Computed values

LDA run on InSc3N4 [Cmmm], point defect In_Sc⁰ (site 3 of 3), 32-atom supercell, referenced to the pure elements (remark: doubtful: it includes the strain energy of another functional's geometry) finished: formation energy E_f = 4.69 eV
PBEsol run on Al3CuCo2(1 0 1) slab [P4/mmm], 8.1-Å-thick slab finished: E_surf = 2.60 J/m^2
HISS run on AlCu3(11-20) slab [P3m1], 6.6-Å-thick slab finished: computed energy gap = 0.00 eV
HSE06 run on Ga2Zn2Y(1 0 0) slab [P4/nmm], 4.1-Å-thick slab (remark: doubtful: it includes the strain energy of another functional's geometry) finished: E_surf = 1.10 J/m^2
PBEsol run on Cs2Hg3Ge2S8 [P-1], neutral Ge vacancy, 30-atom cell finished: computed largest spacing between adjacent energy levels near the Fermi level = 1.430 eV, computed energy gap between occupied and unoccupied states = 1.430 eV
PBEsol run on CsTmS2 [R-3m] finished: net magnetic moment μ = 0.50 μB/atom
SCAN run on RbIrTe2 [R-3m], (11-20) surface, 6.2 Å film (remark: doubtful: it includes the strain energy of another functional's geometry) finished: E_surf = 0.61 J/m^2
PBEsol run on Pt2WGe3 [Pmc21] finished: bulk modulus = 193 GPa
r2SCAN run on Bi2AuAgSr2 [P-4m2] finished: polycrystalline transverse sound velocity = 1.497 km s⁻¹, Debye temperature Θ_D from the average sound velocity = 159.9 K
PBEsol run on FeSn2 [I4/mcm] (remark: not the ground state) finished: DOS within ~0.4 eV of E_F = 0.629 states/eV per atom, spin polarization P close to the Fermi level = -31.14 %, maximum atom-resolved spin moment = 1.587 μB [experiment: ordered moment 1.7 μB (for Fe, 5 K, magnetic structure in MAGNDATA)]
r2SCAN run on TiNbCSn [P-6m2], point defect v_C⁰, supercell of 32 atoms finished: average outward breathing displacement of the defect's nearest neighbours = -0.004 Å, largest host-atom relaxation distance = 0.063 Å
r2SCAN run on TiSnS3Se [Imm2] finished: lattice parameter a = 7.038 Å, lattice constant b = 7.519 Å, c-axis lattice parameter = 10.41 Å